compound	space group	case	functional	volume [Å^3/atom]	experimental value
PbCd2SSe2	P-3m1	+1.2% biaxial strain in the (0001) plane	PBE	24.9	-
Cs₂SnGeBr₆	P4/m, tetragonal	-	PBEsol	35.6	-
Zr₅C₂N₃	R3̄m, rhombohedral	-	PET-OMat-S (machine-learned potential)	12.5	-
HfMo3N4	P-3m1	-4.5% biaxial strain in the (0001) plane	r2SCAN	9.8	-
Hf2Zr2NbC3N2	Imm2	-4.5% biaxial strain in the (100) plane	r2SCAN	11.3	-
LuS	P63/mmc	-	PBE	19.9	LuS (Fm-3m): volume = 18.85 Å³/atom (diffraction)
Pt2Mo-type VNi₂	Immm, orthorhombic	P = 4.5 GPa	PBE	11.2	VNi2 (Immm) at ambient pressure: volume = 11.57 Å³/atom (diffraction)
CoMn	R3̄m, rhombohedral	-	MEAM (force field)	11.5	-
Nb₃Zn	Pmm2, orthorhombic	-	PBEsol	16.8	-
Cd₂HgS₃	Imm2, orthorhombic	-	SevenNet-0 (machine-learned potential)	26.6	-
PdSn₄	Ccce, orthorhombic	-	vdW-DF	27.3	volume = 23.55 Å³/atom (diffraction)
ZnO (zinc oxide)	-	P = 20 GPa	LDA	10.4	ZnO (P63mc) at ambient pressure: volume = 11.90 Å³/atom (298 K, diffraction)